Calculated properties

Within r2SCAN, Cs3CoF6 (space group Fm-3m) is found to have an optical permittivity ε_opt of 2.48, a min. optical phonon freq. (Γ point) of -9 1/cm and a top of the phonon spectrum at Γ with the LO–TO correction applied of 591 1/cm.
Within r2SCAN, Mg2Zn3SeS4 (space group I-4m2) is found to have a theoretical VBM–CBM gap of 2.96 eV.
In experiments on YAgSe2 (orthorhombic, AgErSe2 type, P212121), the density is 5.79 g/cm³ (X-ray density). Within r2SCAN, YAgSe2 (space group R3m) is found to have a ρ_calc of 5.52 g/cm^3, an E_hull (compound itself excluded from the hull) of 32 meV atom⁻¹ and a cohesive energy Ec of 4.41 eV per atom.
In the lab, K2SiF6 (Fm-3m) shows a volume of 14.47 Å³/atom (diffraction). Within r²SCAN+rVV10, cubic K2SiF6 (space group Fm-3m) is found to have an average volume per atom of 13.9 Å³/atom.
Within r2SCAN, CaBeGe (space group P-6m2) is found to have a formation energy of -0.48 eV per atom.
Within r2SCAN, the CaPtSi(110) surface (space group P2_13) is found to have an electron work function of 2.92 eV.
Within r²SCAN+rVV10, Na4BeP2 (space group R-3m) is found to have a net magnetic moment μ of 0.00 μ_B/atom.
Within r²SCAN+rVV10, half-Heusler YPdSb is found to have a net magnetic moment μ of 0.00 μ_B/atom.
NaZnAs (space group P4/nmm) was studied in Boltzmann equation in r²SCAN, where its orientationally averaged κ_lat at 300 K from r2SCAN equals 2.64 W/m·K.
Within G0W0 with spin-orbit coupling, TlLuTe2 (space group R-3m) is found to have a theoretical VBM–CBM gap of 1.28 eV.
In the lab, Ti3InN (Pm-3m) shows a density of 6.15 g/cm³ (cubic, X-ray density). Within r2SCAN, antiperovskite Ti3InN is found to have a ρ_calc of 6.13 g/cm^3, an E_hull (compound itself excluded from the hull) of 28 meV atom⁻¹, a cohesive energy Ec of 5.22 eV per atom and a density of states at the Fermi level of 0.43 per eV per atom.
Ta4NiGe (space group P4/mcc) was studied in r2SCAN, where its net magnetic moment μ equals 0.00 μ_B/atom.
When PtSi (Pnma) is measured, the formation enthalpy is -120 kJ/mol, or -0.62 eV/atom (298.15 K). Within r2SCAN, orthorhombic PtSi (space group Pnma) is found to have a formation energy of -0.69 eV per atom.
Ca2BiBr (space group R-3m) was studied in r²SCAN+rVV10, where its net magnetic moment μ equals 0.00 μ_B/atom.
CuBe2GaTe4 (space group I-42m) was studied in HSE06, where its formation energy equals -0.44 eV per atom.
cubic LiZnSb was studied in r²SCAN+rVV10, where its formation energy equals -0.42 eV per atom.
KAg2TaSe4 (space group Ama2) was studied in DD-r²SCANH with spin-orbit coupling, where its excess of the smallest direct bandgap over the fundamental bandgap at the DD-r2SCANH level equals 0.02 eV.
Ba2BiI (space group R-3m) was studied in r²SCAN+rVV10, where its static relative permittivity equals 12.3.
Within r²SCAN+rVV10, K4BeBi2 (space group R-3m) is found to have a mean sound velocity (Debye average) of 1.33 km s⁻¹, a max. P-wave velocity VP over all directions of 3.33 km s⁻¹, a minimum sound velocity over all directions of 0.74 km s⁻¹, a characteristic acoustic impedance of the polycrystalline material of 8.3 MRayl and a Cahill minimum thermal conductivity κ_min at 300 K of 0.23 W/m·K.
Within r²SCAN+rVV10, LuInSe2 (space group R-3m) is found to have a ρ_calc of 6.87 g/cm^3, an E_hull (compound itself excluded from the hull) of 36 meV atom⁻¹ and a cohesive energy Ec of 4.58 eV per atom.
KLiS (space group P4/nmm) was studied in r2SCAN, where its frequency shift per unit pressure of the highest Gamma-point phonon equals 10.09 cm⁻¹ per GPa, its mode Grüneisen parameter of the highest-frequency zone-center phonon equals 0.76, its Raman pressure coefficient ∂ω/∂p (highest-frequency Raman line) equals 15.16 cm⁻¹ per GPa, its lowest Grüneisen coefficient of Brillouin-zone-centre vibrations with frequencies exceeding 50 cm⁻¹ equals 0.76, its bulk modulus from hydrostatic compression equals 31 GPa and its maximum zone-center phonon frequency without the nonanalytic correction equals 408 1/cm.
In the lab, Cr3Si (Pm-3n) shows a density of 6.46 g/cm³ (X-ray density). Within PBEsol, Cr3Si (space group Pm-3n) is found to have a ρ_calc of 6.87 g/cm^3 and a density of states at the Fermi level of 0.65 per eV per atom.
Within r2SCAN, BeAlB (space group F-43m) is found to have a ρ_calc of 2.56 g/cm^3, an E_hull (compound itself excluded from the hull) of -31 meV atom⁻¹, a cohesive energy Ec of 4.61 eV per atom and a density of states at the Fermi level of 0.01 per eV per atom.
Within r²SCAN+rVV10, RbPbI3 (space group Cmcm) is found to have a net magnetic moment μ of 0.00 μ_B/atom.